First-principles data

As measured, bulk GaN (wurtzite, P63mc) has a band gap of 3.44 eV (300 K). At the RPBE level, a (10-10) slab of GaN (5.5 Å film) shows a calculated band gap of 2.02 eV.
According to r2SCAN, a (010) slab of TiIrSi2 in Pmc2_1, #26 (4.6 Å film) has a work function of 4.89 eV.
According to SevenNet-0 (machine-learned potential), CoNiGeSi in Pmn2_1, #31 has a volume of 12.6 Å³ per atom.
At the PBEsol level, a (001) slab of ZrTi2N3 in Immm, #71 (4.6 Å film) shows a density of states within about 0.2 eV of the Fermi level of 0.530 states/eV per atom.
According to PBEsol, ScAl3O6 in R3, #146 has a shear modulus (Hill average) of 119.7 GPa, a Young's modulus (Hill average) of 303.6 GPa, a highest zone-centre vibration of the computed cell of 707.7 cm⁻¹, an energy of mixing from Sc2O3 and Al2O3 in the R-3c structure of 40.04 meV/atom, a Poisson's ratio (Hill average) of 0.268 and a longitudinal speed of sound in a polycrystal of 9.730 km/s.
At the PBE level, a (110) slab of Si (15.5 Å film, hydrogen-capped) shows a surface energy relative to the bulk and H2 molecules of 0.145 J/m².
At the PBE level, neutral N(i) in Hf2CN in R-3m, #166 (28-atom cell, from the pure elements) (remark: doubtful: it includes the strain energy of another functional's geometry) shows a defect formation energy of 2.99 eV.
In the lab, Rb2PdC2 (P-3m1) shows an optical gap of 2.77 eV (at the absorption edge's inflection point, at an unstated temperature, by diffuse reflectance, on a powder). At the PBE level, a (11-20) slab of Rb2PdC2 in P-3m1, #164 (10.7 Å film) shows a calculated band gap of 1.01 eV.